## Bi₂S₄Sn₃Te₂ (R3̄m)
HSE06 results
calculated minimum vertical gap between the valence and conduction bands: 0.26 eV
calculated E_g^SOC: 0.08 eV

## Zn3BeTe4 (I-42m)
r²SCAN0 results
cell volume per atom: 26.8 A^3/atom

## CsDyCdTe3 (Cmcm)
r²SCAN+rVV10 results
E_form: -1.30 eV per atom

## C₂NbZr (R3̄m)
PBEsol results
G-modulus: 199 GPa
elastic modulus: 483 GPa
experiment: Zr0.5Nb0.5C (alloy, Fm-3m): Young's modulus 451 GPa (before irradiation)

## As₃Sc₁₀Te₃ (P6̄2m)
PBEsol results
bulk modulus: 87 GPa

## B2 MgY (Pm3̄m), (210)-oriented surface
r2SCAN results
E_vac − E_F: 3.29 eV

## Al₃GaN₄ (Pm)
G₀W₀@r²SCAN results
hole Fermi-surface complexity factor from one-shot GW: 1.9
minimum directional hole effective mass (G₀W₀): 1.09 mₑ
G0W0 hole effective mass along the heaviest direction: 3.26 mₑ
assured G₀W₀ valence-band complexity factor: 1.9
assured G0W0 hole DOS effective mass: 2.64 mₑ

## Na2PtO2 (Immm)
r2SCAN results
bulk modulus: 79 GPa

## In₂SnTe (I4̄2d)
r²SCAN+rVV10 results
ρ: 5.51 g/cc
energy relative to competing phases: 21 meV atom⁻¹
cohesive energy E_c: 3.02 eV per atom

## NbNi₈ (I4/mmm)
r²SCAN+rVV10 results
cell volume per atom: 11.1 A^3/atom

## As₂Cd₃O₈ (P2₁/c)
the Bethe-Salpeter equation for an X-ray absorption spectrum (on r²SCAN's bands) results
remark: at one of O's 8 sites
BSE absorption cross-section at the first O K-edge peak: 1.53 Mb

## STe₄Zn₅ (Imm2)
r²SCAN+rVV10 results
E_form: -0.59 eV per atom

## InSb₂Te₄ (R3̄m)
G₀W₀@r²SCAN results
excited-electron lifetime at 2 eV from one-shot GW: 9.7 fs
electron IMFP at 2 eV (G0W0): 6.3 nm
electron IMFP at 5 eV (G0W0): 1.68 nm
τ_h at 2 eV (G₀W₀): 8.5 fs
hole IMFP at 2 eV (G0W0): 4.7 nm

## C₄Sc₂Zr₃ (C2/m)
r2SCAN results
cell volume per atom: 14.6 A^3/atom

## F₂OTe (P2₁)
HSE06 results
calculated bandgap energy: 5.69 eV

## Ag2HgSnTe4 (I-4)
r²SCAN+rVV10 results
G-modulus: 13 GPa
elastic modulus: 35 GPa

## GaSc₂Te (Cmcm)
r2SCAN results
magnetic moment per atom: 0.00 μ_B/atom

## C₂HfN₄ (Pbcn)
r2SCAN results
lattice thermal conductivity along the most conductive direction at 300 K (BTE, r2SCAN): 2.77 W m-1 K-1

## InMg₂N (P6₃/mmc)
G₀W₀@r²SCAN results
excited-electron lifetime at 2 eV from one-shot GW: 6.2 fs
electron IMFP at 2 eV (G0W0): 9.2 nm
electron IMFP at 5 eV (G0W0): 1.6 nm
τ_h at 2 eV (G₀W₀): 6.0 fs
hole IMFP at 2 eV (G0W0): 2.7 nm

## rock-salt CaO
r²SCANh results
low-frequency dielectric constant: 13.4
experiment: static permittivity 11.8 (283 K, dielectric measurement at 2 MHz)

## PSb₃Sn₂Zn₂ (C2)
r²SCAN+rVV10 results
cell volume per atom: 28.7 A^3/atom

## Ag₃MgSc₄ (Pmmm)
r2SCAN results
electrical resistivity of a square nanowire 8 nm wide at 300 K (r2SCAN, with any SOC correction): 39.5 μΩ·cm
Drude relaxation time at 300 K: 8.8 fs
Ziman resistivity ρ_e-ph at T = 77 K (r²SCAN plus SOC correction, if any): 7.40 μΩ·cm
unscreened plasma frequency ω_p from the r²SCAN functional: 3.79 eV
d ln ρ_e-ph/dT at T = 300 K (r2SCAN, SOC-corrected where applicable): 0.353 % per K
ρ_max/ρ_min over directions (r2SCAN, SOC-corrected where applicable): 1.41

## In₄Li₃Ti (P4/mmm)
r2SCAN results
relative width of the superconducting gap distribution on the Fermi surface in r2SCAN, with any spin-orbit coupling correction: 70 %
clean-limit λ_L (r2SCAN, SOC-corrected where applicable): 53 nm
clean-limit coherence length (r2SCAN, with any SOC correction): 560 nm
λ × mean-squared phonon energy from r2SCAN (SOC correction included, if any): 153 meV²
r2SCAN logarithmically averaged phonon energy ħω_log, with the spin-orbit coupling correction if any: 10.4 meV

## MoW₆ (R3̄), (707̄1)-oriented surface
r2SCAN results
E_vac − E_F: 4.26 eV